[r2SCAN] CoF4 (Cmc21): volume = 17.1 Å³/atom
[r2SCAN] glaserite-type Cs₃NaMo₂O₈: energy of formation = -2.27 eV/atom; vs experiment: formation enthalpy = -3000 kJ/mol for Cs3NaMo2O8 (glaserite type, powder, 298.15 K, solution calorimetry in 2 M HNO3)
[r2SCAN] HfNi₃Al₂ (P-3m1, trigonal): density = 8.61 g/cm³, energy above competing phases = 38 meV/atom, cohesive energy = 5.20 eV/atom, states at Fermi level = 0.26 per eV per atom
[r²SCAN+rVV10] Ag₂HgO₂ (P4₃2₁2, tetragonal): energy of formation = -0.29 eV/atom
[r2SCAN] Ca3Ni2Pb12 (I4/mmm): density = 9.62 g/cm³, energy above competing phases = 64 meV/atom, cohesive energy = 3.13 eV/atom, states at Fermi level = 0.46 per eV per atom
[HSE06] Rb₃Li₃Sb₂ (R-3m, rhombohedral): computed band gap = 1.63 eV
[PBEsol+DMFT at 600 K with J = 0.1 eV] K₂MnO₄ (Pnma, orthorhombic), j: 0.1, double counting: following, kelvin: 600: magnetic ions' share of the states at the poorer edge of the gap by DMFT, taken as 0 if there is no gap or a wide band sets it = 0.0 %
[r²SCAN+rVV10] RbMnSb (P4/nmm, tetragonal): shear modulus = 14 GPa, Young's modulus = 36 GPa